Simulation summary

HSE06 hybrid DFT gives KAgBr6 [P-1, no. 2] a calculated energy band gap of 2.03 eV.
HSE06 hybrid DFT gives Ba3B2S6 [C2/c] a calculated energy band gap of 3.10 eV.
r2SCAN meta-GGA predicts that Mg2HfNbN4 [P2/m, no. 10] has a calculated energy band gap of 0.00 eV.
r2SCAN meta-GGA gives Sc3Fe2Ge3 [Cmcm, no. 63] a calculated energy band gap of 0.00 eV.
HSE06 hybrid DFT gives vanadium pentafluoride [P2_1, no. 4] a calculated energy band gap of 4.92 eV.
HSE06 hybrid DFT predicts that SrPdTe [I4_1md, no. 109] has a calculated energy band gap of 0.60 eV.
r2SCAN meta-GGA predicts that Na4Pm3YS8 [R-3m, no. 166] (remark: 4f levels left out) has a calculated energy band gap of 2.56 eV.
HSE06 hybrid DFT gives C11H12O5S [P-1, no. 2] a calculated energy band gap of 4.11 eV.
GW (G0W0@HSE06) gives Ag2InGaTe4 [I-42m, no. 121] a calculated energy band gap of 0.88 eV. As measured, AgGa0.5In0.5Te2 (alloy, I-42d) has a band gap of 1.12 eV (film, 295 K, optical absorption edge).
HSE06 hybrid DFT predicts that Tl2Hg2NiCl8 [P-1] has a calculated energy band gap of 3.22 eV.
HSE06 hybrid DFT gives AcCoIO6 [P312, no. 149] a calculated energy band gap of 2.98 eV.
HSE06 hybrid DFT gives Cs3AmF8 [I4/mmm] a calculated energy band gap of 2.41 eV.
HSE06 hybrid DFT gives CsLi2BaBr5 [P4/mmm, no. 123] a calculated energy band gap of 5.43 eV.
HSE06 hybrid DFT gives BaMgBe2(BO3)2F2 [P-3c1] a calculated energy band gap of 8.24 eV.
HSE06 hybrid DFT predicts that SrZnVF6 [P312, no. 149] has a calculated energy band gap of 2.89 eV.
HSE06 hybrid DFT gives LiSnAs [R-3m, no. 166] a calculated energy band gap of 0.00 eV.
r2SCAN meta-GGA gives YSc2In [I-4m2, no. 119] a calculated energy band gap of 0.00 eV.
HSE06 hybrid DFT gives CeRhSb [F-43m, no. 216] a calculated energy band gap of 0.87 eV.
HSE06 hybrid DFT gives CdZrCl6 [P-31m, no. 162] a calculated energy band gap of 4.56 eV.
HSE06 hybrid DFT gives BaCuSeF [P4/nmm, no. 129] a calculated energy band gap of 2.55 eV. Experimentally, it has a band gap of 3.0 eV (298 K, bulk sample, undoped).
HSE06 hybrid DFT predicts that C6H9AsO6 [R3c] has a calculated energy band gap of 6.31 eV.
HSE06 hybrid DFT gives Cu2NiTaO6 [P1] a calculated energy band gap of 1.71 eV.
r2SCAN meta-GGA gives Mn2CuSb3 [P-4m2, no. 115] a calculated energy band gap of 0.00 eV.
HSE06 hybrid DFT gives C8H10N2O2 [P2_1, no. 4] a calculated energy band gap of 4.95 eV.
r2SCAN+rVV10 gives RbK2LaI6 [R3] a calculated energy band gap of 3.72 eV.
r2SCAN meta-GGA gives Ta2Rh2InSb [I-42d, no. 122] a calculated energy band gap of 0.92 eV.
HSE06 hybrid DFT predicts that Ag2AuVS4 [I-42m, no. 121] has a calculated energy band gap of 0.39 eV.
HSE06 hybrid DFT predicts that SrS [Pm-3m] has a calculated energy band gap of 2.74 eV. In the lab, SrS (Fm-3m) shows a band gap of 4.1 eV (298 K).
r2SCAN meta-GGA predicts that Sc3MgZr4 [P-1, no. 2] has a calculated energy band gap of 0.00 eV.
r2SCAN meta-GGA predicts that TiCoPd2 [P4/mmm, no. 123] has a calculated energy band gap of 0.00 eV.
HSE06 hybrid DFT predicts that Ba3Fe2O5Br2 [I2_13, no. 199] has a calculated energy band gap of 4.48 eV.
HSE06 hybrid DFT gives nickel phosphorus triselenide [C2/m, no. 12] a calculated energy band gap of 2.42 eV. When it is measured, the optical gap is 1.2 eV.